Calculated properties

Compound; Symmetry; Method; Remark; Result; measured
Y10Sn3Te3; P-62m, No. 189; r2SCAN+rVV10; -; "largest site-resolved magnetic moment 0.29 μ_B; volume magnetization μ0M 0.08 T; unsigned degree of spin polarisation at EF 6 %; min(E_non-FM) − EFM 7 meV per magnetic atom"; -
ScFe2; Fd-3m, No. 227; DFT-r2SCAN; -; "largest site-resolved magnetic moment 2.46 μ_B; volume magnetization μ0M 0.89 T; unsigned degree of spin polarisation at EF 31 %; min(E_non-FM) − EFM 151 meV per magnetic atom"; ScFe2 (P63/mmc): net moment 0.773 μB/atom (at 4 K, from magnetisation isotherms, on a powder)
Y2Cu2O5; Pnma, No. 62; r2SCAN+U; -; "largest site-resolved magnetic moment 0.62 μ_B; volume magnetization μ0M 0.00 T; min(E_non-FM) − EFM -42 meV per magnetic atom"; -
MnNi5; Cmmm, No. 65; OFR2; -; "largest site-resolved magnetic moment 3.23 μ_B; volume magnetization μ0M 1.16 T; unsigned degree of spin polarisation at EF 36 %; min(E_non-FM) − EFM 33 meV per magnetic atom"; -
ScZr; P-6m2; DFT-r2SCAN; -; "largest site-resolved magnetic moment 0.14 μ_B; volume magnetization μ0M 0.07 T; unsigned degree of spin polarisation at EF 3 %; min(E_non-FM) − EFM 4 meV per magnetic atom"; -
Sm2Ru3Ga5; Ibam; DFT-r2SCAN; "4f moments left out; the magnetic order is undecided"; "largest site-resolved magnetic moment 0.58 μ_B; volume magnetization μ0M 0.03 T; unsigned degree of spin polarisation at EF 6 %; min(E_non-FM) − EFM 1 meV per magnetic atom"; -
Sc2CoAgSn2; P3m1, No. 156; r2SCAN+rVV10; -; "largest site-resolved magnetic moment 1.54 μ_B; volume magnetization μ0M 0.00 T; unsigned degree of spin polarisation at EF 0.00 %; min(E_non-FM) − EFM -69 meV per magnetic atom"; -
BiRuO4; P2_1/c, No. 14; DFT-r2SCAN; -; "largest site-resolved magnetic moment 1.26 μ_B; volume magnetization μ0M 0.00 T; min(E_non-FM) − EFM -162 meV per magnetic atom"; -
Ba6Rh2Ag; P-31m, No. 162; DFT-r2SCAN; the magnetic order is undecided; "largest site-resolved magnetic moment 0.01 μ_B; volume magnetization μ0M 0.01 T; unsigned degree of spin polarisation at EF 28 %"; -
MnFe5Al6; C2/m, No. 12; DFT-r2SCAN; -; "largest site-resolved magnetic moment 3.23 μ_B; volume magnetization μ0M 0.00 T; unsigned degree of spin polarisation at EF 0.00 %; min(E_non-FM) − EFM -65 meV per magnetic atom"; -
Mg3TcN4; Pmn2_1, No. 31; DFT-r2SCAN; -; "largest site-resolved magnetic moment 0.47 μ_B; volume magnetization μ0M 0.11 T; unsigned degree of spin polarisation at EF 100 %; min(E_non-FM) − EFM 14 meV per magnetic atom"; -
Ba4Fe2S4I5; I4/m, No. 87; DFT-r2SCAN; -; "largest site-resolved magnetic moment 3.22 μ_B; volume magnetization μ0M 0.00 T; min(E_non-FM) − EFM -317 meV per magnetic atom"; -